Simulation summary

SiGe (Pmc21) | PBE | cell volume per atom: 22.1 Å^3/atom
GeBiSbS₄ (I4̄m2) | PBE | cell volume per atom: 24.2 Å^3/atom
tetragonal BaNi₂As₂ (I4/mmm), -1.5% uniaxial strain along [001] | PBEsol | cell volume per atom: 19.2 Å^3/atom
SrAl2ZrO6 (I-42m) | LDA | cell volume per atom: 9.8 Å^3/atom
Au₂PtSnO₄ (P3̄m1) | PBE | cell volume per atom: 15.5 Å^3/atom
Mg₂Sb₃AsO₁₂ (Cmm2) | MACE-MPA-0 (machine-learned potential) | cell volume per atom: 11.1 Å^3/atom
h-BN (P6₃/mmc), -0.8% uniaxial strain along [1-100] | rev-vdW-DF2 | cell volume per atom: 8.9 Å^3/atom [observed: unstrained BN (P63/mmc): volume 9.04 Å³/atom (diffraction)]
PtNiSi2 (Pmn21) | LDA | cell volume per atom: 13.3 Å^3/atom
Sr₃VMnO₈ (R3m) | PET-OMat-S (machine-learned potential) | cell volume per atom: 14.5 Å^3/atom
LiBaAs (P6̄m2), +2.4% biaxial strain in the (0001) plane | PBEsol | cell volume per atom: 27.3 Å^3/atom
Pt2Si (I4/mmm), +1.5% uniaxial strain along [001] | LDA | cell volume per atom: 15.1 Å^3/atom [observed: unstrained Pt2Si (I4/mmm): volume 15.49 Å³/atom (diffraction)]
LaAg (Pm3̄m) | vdW-DF-C09 | cell volume per atom: 25.7 Å^3/atom [observed: volume 26.58 Å³/atom (diffraction)]
Co₃NiSi₄ (R3), -1.2% uniaxial strain along [0001] | LDA | cell volume per atom: 10.4 Å^3/atom
TaNbC₂ (P6̄m2), +1.5% biaxial strain in the (10-10) plane | PBEsol | cell volume per atom: 11.5 Å^3/atom
rocksalt LaAs (Fm3̄m), +1.5% uniaxial strain along [110] | PBEsol | cell volume per atom: 28.7 Å^3/atom [observed: unstrained LaAs (Fm-3m): volume 29.09 Å³/atom (diffraction)]
Ti₂V₂AlN₃ (P6₃mc) | PBE | cell volume per atom: 10.9 Å^3/atom